{"compound": "RbKCu2F6", "space_group": "I422", "system": "double counting: following, kelvin: 600", "method": "PBEsol+DMFT at 600 K, paramagnetic", "largest long-time local moment (z component, paramagnetic DMFT) [μB]": 1.0, "largest single-axis instantaneous local moment from dynamical mean-field theory [μB]": 0.98}
{"compound": "Hf₂Mn₃N₄", "space_group": "Cm", "method": "r2SCAN", "maximum local magnetic moment [μB]": 3.70, "net magnetization [T]": 0.00, "modulus of the electron spin polarization P(EF) [%]": 0.0, "magnetic energy difference ΔE = E_other − EFM (lowest-energy other order) [meV per magnetic atom]": -236}
{"compound": "Ti6O11", "space_group": "C2/m", "method": "r2SCAN", "enthalpy of formation [eV/atom]": -3.23, "lab value": "Ti6O11 (P-1): formation enthalpy = -5248.1 kJ/mol (298 K)"}
{"compound": "MoTe2", "space_group": "Pmn21", "method": "r2SCAN+D4", "enthalpy of formation [eV/atom]": -0.30, "lab value": "MoTe2 (P21/m): formation enthalpy = -84 kJ/mol (powder, 298.15 K, quoted from O'Hare and Hope)"}